Nb2GeSe2 (space group R-3m), -3.6% uniaxial strain along [1-100]; rev-vdW-DF2; computed energy band gap: 0.0 eV
full-Heusler HfNi2Sn; rSCAN; computed energy band gap: 0.0 eV; vs expt.: band gap 0 eV (Heusler, a metal, no gap)
trigonal Hf4SnS3Se7 (space group P3m1); HSE06+D3; computed energy band gap: 1.0 eV
cubic Al (space group Im-3m), at a pressure of 5 GPa; r2SCAN; computed energy band gap: 0.0 eV; vs expt.: Al (Fm-3m) at ambient pressure: band gap 0 eV (a metal, no gap)
triclinic BeZnPb2As4 (space group P1); HSE06; computed energy band gap: 0.0 eV
tetragonal Sn5SSe3Te (space group I4mm), [001] axis strained uniaxially by +1%; HSE03; computed energy band gap: 0.1 eV
tetragonal Ge2ZrSnO6 (space group P4/mmm); HSE06; computed energy band gap: 2.5 eV
tetragonal ScCr2Ge2 (space group I4/mmm), under biaxial strain of -1.5% in the (001) plane; HSEsol; computed energy band gap: 0.0 eV
PbMoF6 (space group P312), -3% uniaxial strain along [0001]; LAK; computed energy band gap: 0.6 eV
Ni3Co4Al (space group P4/mmm); PBEsol+DMFT; computed energy band gap: 0.0 eV
triclinic C26H12F6N2S4 (space group P-1); HSE06+D3(BJ); computed energy band gap: 2.0 eV
NbAs (space group I41md), +1.5% shear strain between [100] and [001]; r2SCAN; computed energy band gap: 0.0 eV; vs expt.: unstrained NbAs (I41md): band gap 0 eV (metallic, no gap)
tetragonal Mg3Y4Ag (space group P4/mmm), fixed Mg3La4Ag cell; PBEsol; computed energy band gap: 0.0 eV
tetragonal CsKCa2As2 (space group P4mm); WC; computed energy band gap: 1.1 eV
rhombohedral Hg4Se3Te (space group R3m), under biaxial strain of +2% in the (0001) plane; AM05; computed energy band gap: 0.0 eV
trigonal MgZnTe2 (space group P3m1); r2SCAN; computed energy band gap: 2.0 eV
tetragonal Li2CaZrAs4 (space group P4mm), under biaxial strain of +1.5% in the (110) plane; PBEsol; computed energy band gap: 0.0 eV
tetragonal AgCuSO4 (space group I-4); HSE06; computed energy band gap: 2.1 eV
tetragonal EuMgSb (space group I4/mmm); PBEsol; computed energy band gap: 0.0 eV
monoclinic KNaThCl6 (space group Cm), fixed KNaPuCl6 cell; N12-SX; computed energy band gap: 6.6 eV
Hf4MnCu (space group P4/mmm), -0.5% uniaxial strain along [100]; PBEsol; computed energy band gap: 0.0 eV
WTeO6 (space group P6/mmm), +2.4% biaxial strain in the (11-20) plane, other dimensions held; PBEsol; computed energy band gap: 0.0 eV
orthorhombic Au2AlInS4 (space group P222_1), fixed Au2ScInS4 cell; MGGAC; computed energy band gap: 1.3 eV
orthorhombic Cu2CdHfSe4 (space group Ama2); SG4; computed energy band gap: 0.0 eV
orthorhombic AgAu2Sn (space group Cmc2_1); HSE06; computed energy band gap: 0.0 eV
tetragonal TiNi4Al5 (space group P4/mmm), +2% equibiaxial strain in (001), other strain components zero; TPSS; computed energy band gap: 0.0 eV
monoclinic Ba2FeCu3Ga10 (space group Cm); GAM; computed energy band gap: 0.0 eV
monoclinic Ca2GeS4 (space group P2_1/m), [001] axis strained uniaxially by +1.2%; HSE06; computed energy band gap: 3.3 eV
rhombohedral CsLiO8BrCl (space group R3m); MN12-SX; computed energy band gap: 5.2 eV
monoclinic Li7Mn5O12 (space group P2/m), -3% equibiaxial strain in (100), other strain components zero; HSE06; computed energy band gap: 0.0 eV
triclinic C10H14O4Pt (space group P-1), under biaxial strain of -2.4% in the (001) plane; HSE06+D3; computed energy band gap: 3.5 eV
rhombohedral Lu2C (space group R-3m); HISS; computed energy band gap: 0.0 eV